Compound  Symmetry  Method  Total (electronic + ionic) dielectric constant  expt.
AuScS2  Pnma  r2SCANh  15.3  -
Rb2HfO3  Cmc21  r2SCAN0  5.9  -
ScGaAlN3  Cc  r2SCAN  11.2  -
YTiTaO6  Cm  r2SCANh  20.6  YTiTaO6 (Pbcn): static permittivity = 22.1 (ceramic, microwave frequency)
AlCrV2O8  P-1  r2SCAN+U, with HSE06's ε∞  24.2  -
Zr3TiSn4O12  R3m  HSE06  28.1  -
Zn2Si5O12  P21  r2SCAN  4.7  -
AlN  Pmn21  r2SCAN  8.1  AlN (hexagonal, P63mc): static permittivity = 8.9 (at 1 MHz)
Zn2GaPN4  I-4  r2SCANh  9.6  -
Hf2TiO6  Pbcn  r2SCAN  33.1  -
TeO2  Fdd2  HSE06  16.6  TeO2 (paratellurite, P41212): static permittivity = 23.44 (single crystal, 300 K)
α-ZnP2  -  r2SCANh  9.4  ZnP2 (P21/c): static permittivity = 9.1 (along a)
CsLuSnS4  P-1  HSEsol  10.1  -
ZnSnS2  P63mc  r2SCANh  15.6  -
CsTl4InAl4Ge5O20  P-4  HSE06  11.9  -
MnTiSiO5  P-1  r2SCAN+U, with HSE06's ε∞  46.3  -